DFT results

TaCu in Pmmn by PET-MAD-S 1.6 (machine-learned potential) (remark: doubtful: it relaxed to a cell whose proportions differ from the given one's by over 8%) => cell volume per atom 15.0 Å3/atom
cubic ZnS, +0.8% biaxial strain in the (110) plane by PBEsol => cell volume per atom 19.4 Å3/atom [measured: unstrained ZnS (F-43m): volume 19.84 Å³/atom (diffraction)]
rhombohedral niobium arsenide (NbAs) in R3m by LDA => cell volume per atom 17.1 Å3/atom [measured: NbAs (I41md): volume 17.39 Å³/atom (diffraction)]
rhombohedral SnGe₂Si₃N₈ in R-3m by PET-OMat-S+D3(BJ) (machine-learned potential) => cell volume per atom 9.6 Å3/atom
monoclinic strontium aluminum oxide (SrAl₂O₄) in C2 by MACE-MPA-0 (machine-learned potential) => cell volume per atom 14.3 Å3/atom [measured: SrAl2O4 (P21): volume 13.71 Å³/atom (diffraction)]
monoclinic Rb₃BAs₂ in C2/c, at 4.5 GPa by PBEsol => cell volume per atom 28.1 Å3/atom [measured: Rb3BAs2 (C2/c) at ambient pressure: volume 34.62 Å³/atom (diffraction)]
monoclinic K₄Pd₂TeSe₃ in Cm by PBEsol => cell volume per atom 27.8 Å3/atom
Pt2CuAl in I4/mmm by PBEsol => cell volume per atom 13.6 Å3/atom
MgTiRuIr in F-43m, +1% biaxial strain in the (111) plane by r2SCAN+rVV10 => cell volume per atom 14.6 Å3/atom
Zn4S3Se in P-4m2 by Stillinger-Weber (force field) => cell volume per atom 20.6 Å3/atom
rhombohedral Ga₂Al₅P₄As₃ in R3m by r²SCAN => cell volume per atom 21.5 Å3/atom
monoclinic silver manganese oxide (AgMnO₂) in C2/m, +1% biaxial strain in the (100) plane by HISS (remark: not the ground state) => cell volume per atom 12.7 Å3/atom
Ge6SiC in P3m1 by LDA => cell volume per atom 18.9 Å3/atom
cubic ordered VW₀.₅Mo₀.₅ in Fm-3m, at 6 GPa by HSE06 => cell volume per atom 13.9 Å3/atom
cubic Pb₆SiO₈ in F-43m by WC => cell volume per atom 19.6 Å3/atom
triclinic YPSe₄ in P-1, at 0.5 GPa by r2SCAN+D3(BJ) => cell volume per atom 26.3 Å3/atom
tetragonal La₂Rh₄NiPtB₂ in I4/mmm by PBEsol => cell volume per atom 15.0 Å3/atom
monoclinic TeSe₂ in C2, -0.8% uniaxial strain along [010] by optB86b-vdW (remark: doubtful: it relaxed to a cell whose proportions differ from the given one's by over 8%) => cell volume per atom 27.3 Å3/atom
monoclinic Zn₂Hg₂SeS₂Te in Pm by PET-OMat-S (machine-learned potential) => cell volume per atom 26.6 Å3/atom
monoclinic K₂HfCl₂I₄ in C2/m by r²SCAN => cell volume per atom 37.7 Å3/atom
orthorhombic Ag₂ZnSiS₂Te₂ in Fmm2 by PBEsol => cell volume per atom 24.4 Å3/atom
elpasolite Cs₂NaScBr₆ by PBEsol => cell volume per atom 33.1 Å3/atom
cubic Zr-Au-Ga compound ZrAuGa in F-43m by WC => cell volume per atom 20.2 Å3/atom
triclinic Tl₂In₂BrCl₅ in P1 by PET-OMAD-S (machine-learned potential) => cell volume per atom 31.6 Å3/atom